First-principles data

Compound, Symmetry, Case, Functional, Remark, Result, experiment
(11-20) ordered Mg0.2Cd0.8Te surface, R3m, 4.6 Å thick film, HSE06, -, mean distance to the nearest neighbour 2.750 Å; distance between the film's outermost nuclei 2.813 Å; shortest distance between two atoms 2.717 Å, -
(001) HfTaGe surface, P4/nmm, 7.4 Å thick film, MGGAC, -, work function 2.99 eV, -
(110) Zn3S2Se surface, Cmc2_1, 11.3 Å thick film, vdW-DF2, -, ionization energy 6.28 eV, -
(110) Ag5Al2 surface, I4/mmm, 6.5 Å thick film, HSE06, -, work function 4.25 eV, -
(100) Au2AgIn surface, I-4m2, 6.1 Å thick film, r2SCAN, -, density of states within about 0.2 eV of the Fermi level 0.359 states/eV per atom, -
(001) Ba2CoN2 surface, I4/mmm, 6.3 Å thick film, PBEsol, -, mean distance to the nearest neighbour 2.157 Å; distance between the film's outermost nuclei 3.754 Å; shortest distance between two atoms 1.698 Å, -
In5N2As2Sb, Cm, "neutral nitrogen vacancy (V_N) (site 1 of 2), 30-atom cell, chemical potentials of the pure elements", HSE06, doubtful: it includes the strain energy of another functional's geometry, formation energy 0.77 eV, -
ZrTe2, R-3m, -, r2SCAN+D3(BJ)-ATM+SOC, doubtful: it includes the strain energy of another functional's geometry, formation energy -1.05 eV per atom, "ZrTe2 (P-3m1): formation enthalpy -294.1 kJ/mol (powder, 298.15 K, fluorine combustion calorimetry)"
(11-20) In5N2PAs2 surface, R3m, 7.9 Å thick film, BEEF-vdW, -, ionization energy 5.32 eV, -
NbFe2, Fd-3m, "neutral niobium vacancy (V_Nb), simulation box of 24 atoms", HSE06, -, density of states within about 0.4 eV of the Fermi level 0.494 states/eV per atom; spin polarisation near the Fermi level 27.06 %; net spin moment of the cell 34.34 μB; largest spin moment on one atom 3.054 μB, -
(100) CaRh2Si2 surface, I4/mmm, 4.0 Å thick film, SCAN+rVV10, -, work function 4.17 eV, -
Ta2PtAl3, P6_3/mmc, -, EAM (force field), doubtful: it relaxed to a cell whose proportions differ from the given one's by over 8%, volume 16.9 Å³ per atom, -
VCo3Ni3, P6_3/m, -, r2SCAN+rVV10, doubtful, magnetic moment 0.79 μB per atom, -
UV2O6, P-31m, "Nb substituting for V, 25% Nb", HSE06, -, net spin moment of the cell 8 μB; largest spin moment on one atom 1.512 μB, -
(10-11) SrAg2Te2 surface, P-3m1, 10.6 Å thick film, r2SCAN, -, electron affinity 2.99 eV, -
Y4SiPTe2, P2/m, "tin atom occupying a silicon lattice site (Sn_Si), on 1 of 4 sublattice sites", LDA, doubtful: it includes the strain energy of another functional's geometry, substitution energy 0.42 eV, -
(11-20) InSn2Te3 surface, P-3m1, 6.6 Å thick film, PET-OMAD-S (machine-learned potential), -, surface energy 0.45 J/m², -
TiOs2Si, Fm-3m, -, PET-OMAD-S (machine-learned potential), -, volume 13.4 Å³ per atom, -
ZrSnS4, -, "neutral zirconium vacancy (V_Zr) in a sheet, simulation box of 36 atoms", HSE12s, doubtful, electron affinity 4.88 eV, -
(010) CaBi2O4 surface, Fdd2, 11.9 Å thick film, r2SCAN, -, electron affinity 1.73 eV, -
wurtzite-derived MgGeN2, -, "silicon atom occupying a germanium lattice site (Si_Ge), on 1 of 8 sublattice sites", SCAN, -, theoretical widest gap near the Fermi level 3.564 eV; theoretical gap between filled and empty levels 3.564 eV, "MgGeN2 (Pna21): band gap 4.28 eV (film, optical transmittance)"
Mg2GaPN4, Pmn2_1, -, optPBE-vdW, doubtful: it includes the strain energy of another functional's geometry, formation energy -0.91 eV per atom, -
(110) LiMgN surface, F-43m, 7.0 Å thick film, LDA, -, electron affinity 2.98 eV, -
In4P2AsSb, P-4m2, "Sn substituting for Sb, 1 in 4", r2SCAN+rVV10, doubtful, net spin moment of the cell 0.258 μB; largest spin moment on one atom 0.058 μB, -
MgMo2O5, Cmcm, "Cl substituting for O (next to 1 Mg and 3 Mo), 1 in 30", r2SCAN, "doubtful: the cells may differ in a second way, such as a distortion that only some of them made, so their differences needn't come from the stated change", density of states within about 0.4 eV of the Fermi level 0.316 states/eV per atom, -
RbUO3, Pm-3m, "Na substituting for Rb, 1 in 8", MACE-MPA-0 (machine-learned potential), -, substitution energy 0.40 eV, -
(110) K3In2Br5 surface, I4/mmm, 6.5 Å thick film, HSEsol, -, ionization energy 5.33 eV, -
CsK2CoO2, I4/mmm, "barium atom occupying a cesium lattice site (Ba_Cs), on 1 of 5 sublattice sites", r2SCAN+rVV10, -, theoretical gap between filled and empty levels 0.000 eV, -
Ba2LaNbO6, C2/m, -, HSE06, -, volume 16.0 Å³ per atom, "volume 15.61 Å³/atom (300 K, diffraction)"
Ta2W2Se7Te, Pm, -, rVV10, -, density of states within about 0.4 eV of the Fermi level 0.512 states/eV per atom, -
ZrCo2P2, P-3m1, -, r2SCAN, -, formation energy -0.93 eV per atom, -
(010) SnSi2Ge3 surface, Cmc2_1, 10.5-Å-thick slab passivated with hydrogen, HSE06, -, theoretical smallest direct gap 0.620 eV, -